DFT results

Task: estimate the DD-RSH-CAM+SOC result for Cs2WO2S2 (space group C2/c, monoclinic) (-2.25% biaxial strain in the (001) plane).
Answer: calculated bandgap energy 4.95 eV

Q: What does PBEsol give for Be2CuAlTe4 (space group I-42m, tetragonal)?
A: The ΔE_f is -0.30 eV atom⁻¹.

Task: estimate the PBEsol result for ordered Cs0.5Rb1.5S (space group P-4m2, tetragonal).
Answer: θ_D from elastic constants 147.5 K

Task: estimate the r2SCAN result for W6AlSi (space group Pm-3, cubic).
Answer: total EPC strength λ 0.526 and mean free path of electrons at 300 K 5.836 nm

Task: estimate the vdW-DF2 result for ordered Hf0.5Ti0.5Zn (space group P4/mmm, tetragonal) (remark: doubtful: it includes the strain energy of another functional's geometry).
Answer: enthalpy of mixing ΔH_mix from the P4/mmm end members TiZn and HfZn 19.05 meV/atom

Task: estimate the OFR2 result for TiRuNiAl (space group F-43m).
Answer: volume per atom 13.1 Å³/atom

When NiSi2 (Fm-3m) is measured, the plasma energy is 4.6 eV (Drude fit to optical constants).
Task: estimate the PBEsol result for nickel disilicide (space group Fm-3m, cubic).
Answer: electronic density of states near the Fermi level (within about 0.2 eV) 0.298 states/eV per atom, mean Fermi speed 6.585 10⁵ m/s, direction-averaged Drude plasma frequency 5.542 eV and ⟨ρλ⟩ (orientational average) 12.83 10⁻¹⁶ Ω m²

Q: What does PBE0 give for ordered RbSe0.75S0.25 (space group P3m1, trigonal)?
A: The calculated smallest direct gap is 2.862 eV, the VRH shear modulus G is 7.76 GPa, the aggregate Young's modulus Y (VRH) is 19.48 GPa, the C11 is 30.45 GPa, the C12 is 15.43 GPa and the C13 is 6.36 GPa.

Q: What does HSE06 give for ordered KCuSe0.25S0.75 (space group Imm2, orthorhombic) (-2.4% biaxial strain in the (010) plane)?
A: The calculated smallest direct gap is 1.400 eV, the strain-induced change in total energy is 12.04 meV/atom and the direction-averaged in-plane stress σ_ip (positive for tension) is -3.721 GPa.

Q: What does HSE12s+SOC give for LaNiCu2 (space group R-3m, rhombohedral)?
A: The calculated bandgap energy is 0.00 eV.

Q: What does SOGGA give for HfCoP (space group P-62m)?
A: The volume per atom is 13.2 Å³/atom.

Q: What does HSE06 give for Ga4AlP5 (space group R3m)?
A: The calculated bandgap energy is 2.27 eV.